## ZrYSb (space group I4/mmm, No. 139)
PBEsol results
volume per atom: 24.4 Å³ per atom

## SnAgFrF₆ (space group P312, No. 149)
SOGGA results
volume per atom: 21.9 Å³ per atom

## ordered CaNi₂Al₁.₅Ga₀.₅ (space group C222, No. 21)
MACE-MPA-0 (machine-learned potential) results
volume per atom: 16.9 Å³ per atom

## In₆Ir₄Ba (space group I-42m, No. 121)
PET-MAD-S 1.6 (machine-learned potential) results
volume per atom: 22.6 Å³ per atom

## laurionite-type SrHOI
PBEsol results
volume per atom: 21.4 Å³ per atom

## MoCrAs4 (space group Cm)
r2SCAN results
volume per atom: 16.1 Å³ per atom

## Co₄Fe₅ (space group I4/mmm, No. 139)
MACE-MPA-0 (machine-learned potential) results
volume per atom: 11.7 Å³ per atom

## AcOH (space group F-43m, No. 216)
TM results
volume per atom: 16.9 Å³ per atom

## Ru₈OsAs₆ (space group R-3, No. 148)
r2SCAN results
volume per atom: 15.3 Å³ per atom

## Zr₆N₅ (space group C2/m, No. 12)
r2SCAN results
volume per atom: 13.2 Å³ per atom

## ordered Cu₂GeSe₀.₅S₀.₅Te₂ (space group Cm, No. 8)
r2SCAN results
volume per atom: 24.4 Å³ per atom

## TeSeO4 (space group C2221)
MACE-MPA-0 (machine-learned potential) results
volume per atom: 15.9 Å³ per atom
lab value: TeSeO4 (P1): volume = 15.14 Å³/atom (diffraction)

## In₈Se (space group I4/mmm, No. 139)
PET-OMAD-S (machine-learned potential) results
volume per atom: 25.4 Å³ per atom

## Zn₃Ca₂ (space group Immm, No. 71)
BLYP results
volume per atom: 23.4 Å³ per atom

## Sn2Pb3STe4 (space group Imm2)
PET-MAD-S 1.6 (machine-learned potential) results
volume per atom: 32.9 Å³ per atom

## HfPd4Zn5 (space group P4/mmm)
MACE-MPA-0 (machine-learned potential) results
volume per atom: 15.2 Å³ per atom

## trinickel phosphide (space group Cmcm, No. 63)
r2SCAN+rVV10 results
volume per atom: 10.6 Å³ per atom
lab value: Ni3P (I-4): volume = 10.98 Å³/atom (diffraction)

## ordered CuAl₀.₅Ga₀.₅S₂ (space group C2, No. 5)
HSE06 results
volume per atom: 18.8 Å³ per atom

## VTlCs₂Se₄ (space group I-42m, No. 121)
r2SCAN results
volume per atom: 36.0 Å³ per atom

## HfP₂O₆Cl₂ (space group P-3m1, No. 164)
vdW-DF-C09 results
remark: doubtful: it relaxed to a cell whose proportions differ from the given one's by over 8%
volume per atom: 15.2 Å³ per atom

## CoAsO₄ (space group C2/m, No. 12)
HSE06+D3 results
volume per atom: 10.5 Å³ per atom

## Pd₄Ru₃FeSc₈ (space group I4/mmm, No. 139)
SevenNet-0 (machine-learned potential) results
volume per atom: 17.1 Å³ per atom

## Sb₈TeSe₂ (space group C2/m, No. 12)
rev-vdW-DF2 results
volume per atom: 30.1 Å³ per atom

## Al₆Ir₅ (space group Immm, No. 71)
r2SCAN+rVV10 results
volume per atom: 14.2 Å³ per atom